Calculated properties

crystal  symmetry  theory  result  experiment
KB2PO6  P21  r2SCAN  calculated E_g^dir 6.78 eV  -
Pb₂CoTaO₆  Fm3̄m  r2SCAN  calculated E_g^dir 1.66 eV  -
YFeO₂  R3̄m  r²SCAN+U  calculated E_g^dir 0.64 eV  -
Y₃GaO₆  Cmc2₁  HSE06  calculated E_g^dir 5.61 eV; mass per unit volume 5.44 g/cm3; ΔE vs. competing phases 6 meV per atom  band gap = 5.49 eV (powder, UV-visible absorption)
Tl₃PS₄  P4̄2₁c  HSE06  calculated E_g^dir 2.58 eV  Tl3PS4 (Pnma): band gap = 2.2 eV (from P K emission and absorption edges, error 0.3 eV, X-ray emission and absorption)
TaTl₃Po₄  I4̄3m  HSE06  calculated E_g^dir 1.68 eV  -
CsY2F7  Cmmm  HSE06  calculated E_g^dir 8.94 eV  -
CaTiN₂  P4/nmm  HSE06  calculated E_g^dir 1.94 eV  -
Rb3K2Mn3F12  P2  r²SCAN+U  calculated E_g^dir 0.93 eV  -
Bi₂O₃  Fd3̄m  HSE06  calculated E_g^dir 4.22 eV  Bi2O3 (β, tetragonal, P-421c): band gap = 2.58 eV
Ag₂BaSiS₄  I4̄2m  HSE06  calculated E_g^dir 2.62 eV; mass per unit volume 4.54 g/cm3; ΔE vs. competing phases -42 meV per atom  smallest direct gap = 2.7 eV (powder, diffuse reflectance)
KSiBO₄  R3  HSE06  calculated E_g^dir 7.19 eV  -
LiGeP  P3m1  HSE06  calculated E_g^dir 2.34 eV  -
Cs₂Ti₂O₅  P4̄3m  r2SCAN  calculated E_g^dir 3.99 eV  -
Rb₂CoPdF₆  Fm3̄m  r²SCAN+U  calculated E_g^dir 2.32 eV  -
ScCrF₅  C2/c  r²SCAN+U  calculated E_g^dir 2.93 eV  -